Computed values

Task: estimate the LDA result for orthorhombic BaS₂ in Immm.
Answer: calculated bandgap energy 0.6 eV
As measured, BaS2 (C2/c) has a band gap of 2.72 eV (nanostructure, diffuse reflectance).